Simulation summary

| Compound | Symmetry | System | Method | Remark | Result | experimental value |
|---|---|---|---|---|---|---|
| cesium ditungstate (Cs₂W₂O₇) | P2₁2₁2 | - | r2SCAN+U+rVV10 | - | shear modulus 33 GPa; Young's modulus (Y) 83 GPa | - |
| Mg₈SbP₃N₁₂ | Cm | - | HSE | - | calculated E_gap 3.9 eV | - |
| Ti2MnCo3 | R-3m | (11-26) surface | r²SCAN | - | surface energy σ 2.5 J/m² | - |
| Ba2Nd2Cd2H | P-4m2 | - | r2SCAN+rVV10 | - | shear modulus 13 GPa; Young's modulus (Y) 34 GPa | - |
| Ti₅O₇ | C2/m | - | r²SCAN | - | volume 10 Å^3/atom | - |
| copper niobate (CuNb₂O₆) | Pbcn | - | r²SCAN | the magnetic order is undecided | net spin moment 0.1 μB per atom | - |
| Cs₃Cu₃Sb₂O₈ | R-3m | - | r²SCAN | - | heat of formation -1.3 eV atom⁻¹ | - |
| Y₃NTe₃ | Pnma | - | r2SCAN+rVV10 | - | shear modulus 24 GPa; Young's modulus (Y) 62 GPa | - |
| (10-13)-oriented LiIrAsP surface | P6₃mc | - | r²SCAN | - | surface energy σ 1.0 J/m² | - |
| (110)-oriented In₃Al₅O₁₂ surface | Ia-3d | - | r²SCAN | - | surface energy σ 2.1 J/m² | - |
| Rb₂ZnSnO₄ | C222₁ | - | HSE | - | calculated smallest direct gap 3.62 eV; calculated energy gap including spin-orbit interaction 3.61 eV | - |
| Tl₄SrTeSe₂ | I4/mcm | - | r2SCAN+rVV10 | - | volume 30 Å^3/atom | - |
| cubic strontium germanate | - | - | G0W0 from r2SCAN (with r2SCAN's spin-orbit coupling added) | - | calculated E_g^dir (G0W0+SOC) 3.29 eV; lowest direct bandgap relative to the fundamental bandgap (one-shot GW with spin-orbit interaction) 0.72 eV | - |
| Pd5Hg | Cm | - | r²SCAN | - | calculated density 12.87 g/cm³; energy relative to competing phases 39 meV per atom; cohesive energy E_c 3.57 eV atom⁻¹; density of states at the Fermi energy 1.03 per eV per atom | - |
| strontium dialuminate (SrAl₄O₇) | P6₃/m | - | r²SCAN | - | calculated E_gap 5.2 eV | SrAl4O7 (C2/c): optical gap = 5.11 eV (powder, doped with 15% Dy3+, combustion synthesis, UV absorption) |
| Nb₅Ge₃C | P6₃/mcm | - | r2SCAN+rVV10 | - | net spin moment 0.0 μB per atom | - |
| CoB | Cmcm | - | r²SCAN | - | calculated E_gap 0.0 eV | CoB (Pnma): band gap = 0 eV (a metal, no gap) |
| K2NiF4-type Ca2SiO4 | I4/mmm | - | an estimate of Ce³⁺'s light (PBEsol ΔSCF and a learned potential's force constants) | - | predicted Stokes shift ΔS of the Ce³⁺ activator 0.45 eV; estimated PL linewidth of each Ce(III) doublet component at T = 300 K 280 meV | - |
| PbMg₂SnO₆ | R3 | - | HSE | - | volume 12 Å^3/atom | - |
| zinc-blende cadmium telluride | - | - | QSGW | - | calculated E_gap 2.0 eV | band gap = 1.5 eV (sphalerite, at Γ) |
| sodium arsenide (Na₃As) | Fm-3m | (111)-oriented surface | r2SCAN+rVV10 | - | VBM depth below vacuum 2.6 eV | - |
| (110)-oriented YbGaAlSe₂S₂ surface | P4 | - | r²SCAN | - | surface energy σ 0.4 J/m² | - |
| Ba₂MoO₅ | Pna2₁ | - | r²SCAN | - | calculated density 6.04 g/cm³; energy relative to competing phases -35 meV per atom; cohesive energy E_c 5.81 eV atom⁻¹ | - |
| MgAu₂SnO₄ | P2/m | - | HSE | - | calculated E_gap 1.3 eV | - |
| Hf2Al | P63/mmc | - | r²SCAN | - | shear modulus 66 GPa; Young's modulus (Y) 168 GPa | - |
| NdTiO3Cl | C2/m | - | HSE | 4f levels left out | calculated E_gap 5.1 eV | - |
| BiCu2SbSe2S2 | Pmn21 | (012) surface | r2SCAN+D4 | - | surface energy σ 0.5 J/m² | - |
| (001)-oriented Ni₄TlPb₄Bi₈ surface | Pm | - | r²SCAN | - | r²SCAN ΔE_ads(H) 0.66 eV | - |
| LiGdAg₈Cd₂Sn₄Se₈S₈ | C2 | - | r2SCAN+rVV10 | - | calculated E_gap 0.6 eV | - |
| γ-TeO2 | P212121 | (100) surface | r²SCAN | - | surface energy σ 0.4 J/m² | - |
| (10-14)-oriented NdCuO₃ surface | R-3c | - | r2SCAN+U | 4f levels left out | VBM depth below vacuum 6.1 eV | - |
| copper peroxide (CuO₂) | P2₁/c | - | r2SCAN+U+rVV10 | - | compression modulus 123 GPa | - |